Computed values

formula & space group & system & functional & remark & result & experimental value \\
\hline
CoVGe & P42/mmc, #131 & - & DFT-LDA & - & electronic DOS in a window of about ±0.4 eV centered on the Fermi energy 0.929 states/eV per atom & - \\
La3Al2In4 & C2/m & - & PET-OMAD-S (machine-learned potential) & without LO-TO splitting & ω_max(Γ) 257 cm⁻¹ & - \\
Ga2CuSbS2 & I-4m2, #119 & - & SCAN & - & computed E_g 0.00 eV & - \\
MoTiNbO6 & P3m1, #156 & - & r2SCAN+rVV10 & doubtful: a missing or small moment may come from starting with too little spin, or none & electronic DOS in a window of about ±0.2 eV centered on the Fermi energy 0.424 states/eV per atom; maximum local spin moment 0.000 μB & - \\
TlGaSSe & P63mc & +2.4% uniaxial strain along [11-20] & HSE06+D3 & - & average volume per atom 26.5 Å^3/atom & - \\
Sn2Au3Ni3 & Pm, #6 & (001) in-plane biaxial strain of -0.8% & GGA-PBEsol & - & electronic DOS in a window of about ±0.2 eV centered on the Fermi energy 0.512 states/eV per atom; strain energy 0.325 meV atom⁻¹; avg. in-plane stress (+ = tension) -0.532 GPa & - \\
In2AgMnTe4 & I-42m, #121 & - & HSE12s & - & computed E_g 0.00 eV & - \\
RuTi2Si2 & P4/mbm, #127 & [100] axis strained uniaxially by -0.8% & PET-OMAD-S (machine-learned potential) & - & average volume per atom 14.2 Å^3/atom & - \\
TiPdPb & F-43m & - & RPA@r2SCAN & - & enthalpy of formation -0.38 eV per atom & - \\
In2AlBN4 & Amm2 & - & HSE & - & computed E_g 1.67 eV & - \\
Mn3GeTe4 & I-42m & - & r²SCAN & not the ground state & magnetic moment 1.88 μ_B/atom & - \\
wurtzite cadmium telluride & - & - & HSE & - & computed E_g 1.60 eV & CdTe (P63mc): band gap 1.47 eV (film, UV-Vis absorption) \\
MnScGe & P-62m, #189 & - & GGA-PBEsol & - & enthalpy of formation -0.60 eV per atom & - \\
TcF6 & R-3 & at 1 GPa & r2SCAN+D3(BJ) & - & average volume per atom 12.7 Å^3/atom & - \\
Al8PAs4Sb3 & R3m & - & mBEEF & - & computed minimum direct band gap 1.069 eV & - \\
VHf2B6 & P6/mmm, #191 & - & GGA-PBEsol & - & B_0 268 GPa & - \\
WSTe & P2/m & on the lattice of TiSTe & HSE & - & electronic DOS in a window of about ±0.2 eV centered on the Fermi energy 0.319 states/eV per atom & - \\
W2CrMn3 & R-3m & - & DFT-LDA & doubtful: it includes the strain energy of another functional's geometry & enthalpy of formation -0.08 eV per atom & - \\
Sc2ZnSb4 & P-4m2 & +1.6% biaxial strain in the (001) plane & LAK & doubtful: the k-mesh, or the interpolation on it, may be too coarse & electronic DOS in a window of about ±0.2 eV centered on the Fermi energy 0.318 states/eV per atom & - \\
rock-salt uranium arsenide & - & - & r2SCAN+SOC & - & computed E_g 0.00 eV & band gap 0 eV (a metal, no gap) \\
Mo2WTaC4 & P3m1, #156 & (0001) in-plane biaxial strain of -1% & r²SCAN & - & average volume per atom 10.5 Å^3/atom & - \\
As2S2Te & R3m, #160 & - & HSE06+D3(BJ) & - & computed E_g 1.17 eV & - \\
In2CdSc & P4/mmm, #123 & - & GGA-PBEsol & - & average volume per atom 21.1 Å^3/atom & - \\
Ni3Co3NbTa & Amm2, #38 & - & GGA-PBEsol & - & average volume per atom 11.7 Å^3/atom & - \\
GaCu3Pd4 & Pmmm, #47 & - & r²SCAN & - & electronic DOS in a window of about ±0.4 eV centered on the Fermi energy 0.248 states/eV per atom & - \\
AuAgMo16 & C2/m, #12 & [100] axis strained uniaxially by -1.6% & HSE & - & electronic DOS in a window of about ±0.4 eV centered on the Fermi energy 0.660 states/eV per atom & - \\
Sn2ScN3 & P-3m1, #164 & - & DFT-LDA & doubtful: it includes the strain energy of another functional's geometry & enthalpy of formation -0.67 eV per atom & - \\
VF4 (vanadium tetrafluoride) & P21/c, #14 & (001)-layered antiferromagnetic order & r2SCAN+D3(BJ) & - & cell length c 5.339 angstrom; density ρ 3.466 g/cc; average nearest-neighbor distance 1.812 angstrom & VF4 (P21/c): density 3.15 g/cm³ (293 K, pyknometry) \\
Mg6Se5S & P-62m, #189 & - & r²SCAN & - & density ρ 3.968 g/cc; average nearest-neighbor distance 2.678 angstrom; lattice parameter a 6.597 angstrom; cell length c 6.359 angstrom; mean distance between the magnesium site and the 6 closest atoms 2.714 angstrom & - \\
MnAg2BaS4 & I222, #23 & +1.5% shear, axes [001] and [100] & optB88-vdW & - & computed E_g 0.00 eV & - \\
SnSb2O6 & C2/c, #15 & (001) in-plane biaxial strain of -0.8% & SOGGA11 & - & strain energy 1.459 meV atom⁻¹; avg. in-plane stress (+ = tension) -1.639 GPa & - \\
Ca2Ru3O8 & C2/m & - & HSEsol & doubtful: the cell isn't fully relaxed & average volume per atom 11.9 Å^3/atom & - \\